DFT-r2SCAN gives AlLuO3 (space group R3c) an ion-clamped dielectric constant (r²SCAN) of 3.90. DFT-r2SCAN gives sulvanite-type VCu3Se4 an ion-clamped dielectric constant (r²SCAN) of 8.02. DFT-r2SCAN predicts that defect chalcopyrite Al2HgSe4 has an ion-clamped dielectric constant (r²SCAN) of 6.44. DFT-r2SCAN predicts that h-MgO (space group P63/mmc) has an ion-clamped dielectric constant (r²SCAN) of 2.82. Measurements on MgO (NaCl type, Fm-3m) find an electronic permittivity of 2.95 (infrared reflectivity oscillator fit). DFT-r2SCAN predicts that C5H3O4 (space group P21/c) has an ion-clamped dielectric constant (r²SCAN) of 2.21. DFT-r2SCAN predicts that Pb3O2I2 (space group C2/m) has an ion-clamped dielectric constant (r²SCAN) of 6.13. DFT-r2SCAN predicts that PbTiF6 (space group R-3m) has an ion-clamped dielectric constant (r²SCAN) of 3.08. DFT-r2SCAN gives CuLiO2 (space group Cmme) an ion-clamped dielectric constant (r²SCAN) of 6.08. DFT-r2SCAN predicts that Rb3BrCl2 (space group P4/mmm) has an ion-clamped dielectric constant (r²SCAN) of 2.66. DFT-r2SCAN gives 2H-PbI2 (space group P-3m1) an ion-clamped dielectric constant (r²SCAN) of 5.72. Experiment gives it an electronic permittivity of 7.2 (single crystal, in the basal plane, 300 K, spectroscopic ellipsometry). DFT-r2SCAN predicts that ordered Cd0.25Zn0.75Se (space group P-43m) has an ion-clamped dielectric constant (r²SCAN) of 6.48. DFT-r2SCAN predicts that LiCl (space group P63mc) has an ion-clamped dielectric constant (r²SCAN) of 2.39. Experimentally, LiCl (NaCl structure, Fm-3m) has an electronic permittivity of 2.75 (290 K). DFT-r2SCAN predicts that RbMoO6As (space group Fddd) has an ion-clamped dielectric constant (r²SCAN) of 3.15. DFT-r2SCAN predicts that AuCsF6 (space group P3m1) has an ion-clamped dielectric constant (r²SCAN) of 2.12. DFT-r2SCAN gives Na3CH2Cl3 (space group Cmme) an ion-clamped dielectric constant (r²SCAN) of 2.41. DFT-r2SCAN predicts that LiAlS2 (space group P1) has an ion-clamped dielectric constant (r²SCAN) of 4.04. DFT-r2SCAN gives MoS3Cl (space group C2) an ion-clamped dielectric constant (r²SCAN) of 9.85. DFT-r2SCAN predicts that Ag2Si2O5 (space group Pc) has an ion-clamped dielectric constant (r²SCAN) of 3.16. DFT-r2SCAN predicts that ordered Cs1.5Na0.5WO4 (space group P-4) has an ion-clamped dielectric constant (r²SCAN) of 2.31. DFT-r2SCAN gives MgRb2Cl4 (space group I4/mmm) an ion-clamped dielectric constant (r²SCAN) of 2.48. DFT-r2SCAN predicts that KBrCl2 (space group Pnma) has an ion-clamped dielectric constant (r²SCAN) of 3.34. DFT-r2SCAN predicts that LiGe2N3 (space group Cmc2_1) has an ion-clamped dielectric constant (r²SCAN) of 4.82. DFT-r2SCAN predicts that CsSbF6 (space group R-3) has an ion-clamped dielectric constant (r²SCAN) of 2.03. DFT-r2SCAN predicts that GeI2 (space group R-3) has an ion-clamped dielectric constant (r²SCAN) of 7.35.